Calculated properties

CoMgO$_2$ [R-3m, No. 166] by DFT-PBEsol -> unit-cell edge length a 2.941 Å, unit-cell edge length c 14.70 Å, calculated density 5.216 g/cm3, mean NN distance 2.083 Å, minimum first-shell coordination distance d$_{min}$ of Mg 2.072 Å, longest Mg bond length in the first coordination shell 2.072 Å
Sn$_2$Ni$_2$CuAg$_3$ [Pm, No. 6], -2% biaxial strain in the (001) plane by DFT-PBEsol -> unit-cell edge length a 6.533 Å, b-axis lattice constant 4.171 Å, unit-cell edge length c 8.990 Å, calculated density 10.06 g/cm3, mean NN distance 2.615 Å, minimum first-shell coordination distance d$_{min}$ of Ni 2.478 Å
Al$_2$Ga$_3$InN$_6$ [P3m1, No. 156], -1.2% biaxial strain in the (0001) plane by DFT-PBE -> unit-cell edge length a 3.204 Å, unit-cell edge length c 15.98 Å, calculated density 5.399 g/cm3, mean NN distance 1.946 Å, minimum first-shell coordination distance d$_{min}$ of N 1.900 Å, longest N bond length in the first coordination shell 2.196 Å
TaCoCu [Cmcm] by DFT-PBEsol -> unit-cell edge length a 4.704 Å, b-axis lattice constant 8.291 Å, unit-cell edge length c 7.829 Å, calculated density 13.20 g/cm3, mean NN distance 2.486 Å, minimum first-shell coordination distance d$_{min}$ of Cu 2.325 Å
alpha-PbO [P4/nmm] by rev-vdW-DF2 -> unit-cell edge length a 4.033 Å, unit-cell edge length c 5.039 Å, calculated density 9.046 g/cm3, mean NN distance 2.341 Å; vs measured: a = 3.973, c = 5.019 Å (litharge (tetragonal, B10)), density = 9.36 g/cm³ (litharge)
Ag2MnV2F14 [C2/m] by PBE+U -> unit-cell edge length a 8.916 Å, b-axis lattice constant 6.550 Å, unit-cell edge length c 9.094 Å, cell angle beta (conventional cell) 90.70 °
In8Se7S [P3m1] by PBE+D3(BJ) -> unit-cell edge length a 4.019 Å, unit-cell edge length c 33.09 Å, calculated density 5.395 g/cm3, mean NN distance 2.646 Å, minimum first-shell coordination distance d$_{min}$ of S 2.568 Å, longest S bond length in the first coordination shell 2.568 Å
Eu$_5$Dy$_5$Ge$_6$ [Amm2, No. 38] by PBE+U -> unit-cell edge length a 6.801 Å, b-axis lattice constant 15.05 Å, unit-cell edge length c 8.805 Å
SnNi$_2$MnS$_6$ [Cm, No. 8] by rev-vdW-DF2 -> unit-cell edge length a 6.198 Å, b-axis lattice constant 10.59 Å, unit-cell edge length c 5.825 Å, calculated density 4.727 g/cm3, mean NN distance 2.211 Å, cell angle beta (conventional cell) 117.3 °
SnCuNiCo [P2$_1$/m, No. 11], -1.5% uniaxial strain along [001] by DFT-PBE -> unit-cell edge length a 4.752 Å, b-axis lattice constant 4.286 Å, unit-cell edge length c 5.270 Å, calculated density 9.282 g/cm3, mean NN distance 2.561 Å, minimum first-shell coordination distance d$_{min}$ of Ni 2.546 Å
ZnSn$_3$O$_4$ [Pmm2, No. 25], +3% biaxial strain in the (001) plane by PBE+D3(BJ) -> unit-cell edge length a 3.927 Å, b-axis lattice constant 8.000 Å, unit-cell edge length c 4.585 Å, calculated density 5.598 g/cm3, mean NN distance 2.144 Å, minimum first-shell coordination distance d$_{min}$ of O 2.029 Å
VLiSe$_2$ [R-3m, No. 166], at 6 GPa by DFT-PBEsol -> unit-cell edge length a 3.554 Å, unit-cell edge length c 18.01 Å, calculated density 5.456 g/cm3, mean NN distance 2.526 Å, minimum first-shell coordination distance d$_{min}$ of Li 2.577 Å, longest Li bond length in the first coordination shell 2.577 Å
Co$_3$Ta$_2$P [P6$_3$/mmc, No. 194] by DFT-PBE -> unit-cell edge length a 4.824 Å, unit-cell edge length c 7.459 Å
KAlV3O8 [Cm] by PBE+U -> unit-cell edge length a 12.40 Å, b-axis lattice constant 3.875 Å, unit-cell edge length c 6.344 Å, cell angle beta (conventional cell) 107.7 °
hexagonal MgCsCl$_3$ [P6$_3$/mmc, No. 194], -0.5% biaxial strain in the (0001) plane by DFT-PBE -> unit-cell edge length a 7.410 Å, unit-cell edge length c 6.264 Å, calculated density 2.939 g/cm3, mean NN distance 2.756 Å, minimum first-shell coordination distance d$_{min}$ of Mg 2.518 Å, longest Mg bond length in the first coordination shell 2.518 Å; vs measured: unstrained MgCsCl3 (P63/mmc): a = 7.269, c = 6.187 Å; unstrained MgCsCl3 (hexagonal, CsNiCl3 type, P63/mmc): density = 3.07 g/cm³ (single crystal, directly measured density)
Sn$_3$KP$_3$ [Pnma, No. 62], -2.4% uniaxial strain along [010] by DFT-PBE -> unit-cell edge length a 10.54 Å, b-axis lattice constant 3.910 Å, unit-cell edge length c 19.94 Å, calculated density 3.948 g/cm3, mean NN distance 2.673 Å, minimum first-shell coordination distance d$_{min}$ of K 3.317 Å
Mo$_2$WNbS$_8$ [Pmm2, No. 25] by rev-vdW-DF2 -> unit-cell edge length a 3.211 Å, b-axis lattice constant 12.18 Å, unit-cell edge length c 5.564 Å, calculated density 5.535 g/cm3, mean NN distance 2.419 Å, minimum first-shell coordination distance d$_{min}$ of Nb 2.443 Å
ZrSi$_3$C$_2$Ge$_2$ [R3m, No. 160], at 8 GPa by DFT-PBEsol -> unit-cell edge length a 3.007 Å, unit-cell edge length c 42.88 Å, calculated density 5.114 g/cm3, mean NN distance 2.097 Å, minimum first-shell coordination distance d$_{min}$ of Si 1.821 Å, longest Si bond length in the first coordination shell 2.616 Å
NiPtCoFe [Pmmm, No. 47] by DFT-PBEsol -> unit-cell edge length a 3.591 Å, b-axis lattice constant 3.615 Å, unit-cell edge length c 3.695 Å, calculated density 12.76 g/cm3, mean NN distance 2.548 Å, minimum first-shell coordination distance d$_{min}$ of Fe 2.548 Å
ZnBe$_3$O$_4$ [I-42m, No. 121], +0.5% biaxial strain in the (001) plane by DFT-PBEsol -> unit-cell edge length a 4.046 Å, unit-cell edge length c 7.808 Å, calculated density 4.064 g/cm3, mean NN distance 1.697 Å, minimum first-shell coordination distance d$_{min}$ of O 1.655 Å, longest O bond length in the first coordination shell 1.688 Å
corderoite (Hg$_3$S$_2$Cl$_2$) [I2$_1$3, No. 199], at 2 GPa by DFT-PBE -> unit-cell edge length a 8.985 Å, calculated density 6.746 g/cm3, mean NN distance 2.555 Å, minimum first-shell coordination distance d$_{min}$ of S 2.432 Å, longest S bond length in the first coordination shell 2.432 Å, volume strain ε$_V$ -6.894 %; vs measured: Hg3S2Cl2 (I213) at ambient pressure: a = 8.905 Å; Hg3S2Cl2 (corderoite, I213) at ambient pressure: density = 6.845 g/cm³ (calculated from X-ray cell)
NiCoGeSi [Pmm2, No. 25] by DFT-PBE (remark: doubtful) -> unit-cell edge length a 3.140 Å
BiY$_2$O$_2$ [I4/mmm, No. 139], -0.75% biaxial strain in the (001) plane by DFT-PBEsol -> unit-cell edge length a 3.808 Å, unit-cell edge length c 13.41 Å, calculated density 7.151 g/cm3, mean NN distance 2.463 Å, minimum first-shell coordination distance d$_{min}$ of Y 2.203 Å, longest Y bond length in the first coordination shell 2.203 Å; vs measured: unstrained BiY2O2 (I4/mmm): a = 3.873 Å (powder)
4H-ZnSe [P63mc], +2.4% biaxial strain in the (0001) plane by DFT-PBEsol -> unit-cell edge length a 4.079 Å, unit-cell edge length c 12.86 Å, calculated density 5.175 g/cm3, mean NN distance 2.449 Å, minimum first-shell coordination distance d$_{min}$ of Se 2.446 Å, longest Se bond length in the first coordination shell 2.477 Å; vs measured: unstrained ZnSe (F-43m): density = 5.26 g/cm³ (300 K)